Simulation summary

| crystal | symmetry | system | functional | remark | volume per atom [Å3/atom] | lab value |
|---|---|---|---|---|---|---|
| CoPdNi2N | P4/mmm, tetragonal | - | MACE-MPA-0 (machine-learned potential) | not the ground state | 10.8 | - |
| VMoSi2C4 | P3m1 | at 4 GPa | PET-OMAD-S (machine-learned potential) | - | 10.9 | - |
| YAu2Tl | Fm-3m | - | mBEEF | - | 21.5 | - |
| Na2RuBr6 | Fm-3m, cubic | - | DFT-r2SCAN | - | 29.1 | - |
| HgBe5S3Se3 | P3m1 | - | DFT-r2SCAN | - | 17.5 | - |
| ordered CsNa1.5Li0.5As0.5P0.5 | Pm, monoclinic | - | DFT-HSE06 | - | 31.4 | - |
| MoNi3 | Pmmm | - | rSCAN | - | 11.6 | MoNi3 (Pmmn): volume = 11.90 Å³/atom (diffraction) |
| LiLu2RuO6 | P2_1/c, monoclinic | ε_[010] = -2.4%, uniaxial | DFT-r2SCAN | - | 10.9 | - |
| CaLaRu2Sn2 | P4mm, tetragonal | biaxial ε_∥ = +4.5%, (001) plane | MACE-MPA-0 (machine-learned potential) | - | 26.3 | - |
| NaLi5H4At2 | C222 | - | DFT-PBEsol | - | 15.5 | - |
| rubidium hydrogen sulfide | P2_1/m, monoclinic | biaxial ε_∥ = -0.75%, (010) plane | DFT (LDA) | - | 23.5 | - |
| ordered Ga0.5Al0.5Sb | R3m, rhombohedral | - | SCAN+rVV10 | - | 28.9 | - |
| InSbO3 | Pna2_1, orthorhombic | - | DFT-r2SCAN | - | 17.7 | - |
| CaAlIn5 | P4/mmm, tetragonal | - | PET-MAD-S 1.6 (machine-learned potential) | - | 25.5 | - |
| Nb4Mo | I4/m, tetragonal | - | DFT-PBEsol | - | 17.0 | - |
| InAlS3 | C2/m, monoclinic | - | r2SCAN+D3(BJ) | - | 23.1 | - |